[PBEsol] Rh2PtCu3 [Amm2]: E_f = 0.0 eV/atom
[MACE-MPA-0 (machine-learned potential)] rhombohedral intermetallic Au3InSnBi [R3]: E_f = -0.1 eV/atom
[r2SCAN] tetragonal LiCdPTe4 [I-4], -2.4% [110] uniaxial strain: strain-induced change in total energy = 0.993 meV atom⁻¹, longitudinal stress in uniaxial tension (+) or compression (−) = -0.385 GPa
[DD-r2SCANH] cinnabar-type mercury telluride: theoretical direct band gap = 1.511 eV [experiment: HgTe (F-43m): band gap = 0 eV (a semimetal, at an unstated temperature)]
[r2SCAN] NiCuSb2 [P-3m1]: length of lattice vector a = 4.064 Å, c = 5.106 Å, mass density = 8.318 g cm⁻³, ⟨dNN⟩ = 2.583 Å, minimum first-shell distance around Sb = 2.614 Å, d_max from Sb to its first coordination shell = 2.732 Å [experiment: a = 4.057, c = 5.134 Å (300 K, synchrotron powder XRD)]
[revM11] half-Heusler HfPdSn, +2.4% biaxial (111) strain at constant perpendicular cell length: theoretical energy gap = 3.9 eV
[PBEsol] ZrNbW2C2 [Pm]: E_f = -0.4 eV/atom
[PBEsol] monoclinic Y2C3N6 [C2/m] (remark: doubtful): harmonic mean of the directional hole effective masses = 1.454 m_e
[TPSS] cubic Zr8CN [Fm-3m] (remark: doubtful: it includes the strain energy of another functional's geometry): E_f = -0.5 eV/atom
[PBEsol] trigonal AcScTeO6 [P312]: c13 = 85.85 GPa, c33 = 150.6 GPa, c44 = 57.67 GPa, Poisson's ratio from the Hill-averaged bulk and shear moduli = 0.320, vL (polycrystal) = 5.569 km s⁻¹, shear sound speed (polycrystalline) = 2.863 km s⁻¹
[HSE06] tetragonal Li4OBr2 [I4/mmm], +0.75% [110] uniaxial strain: theoretical energy gap = 6.0 eV
[r2SCAN] scheelite lutetium orthovanadate, under +4.5% shear between [100] and [001]: ⟨dNN⟩ = 1.814 Å, minimum first-shell distance around V = 1.719 Å, d_max from V to its first coordination shell = 1.731 Å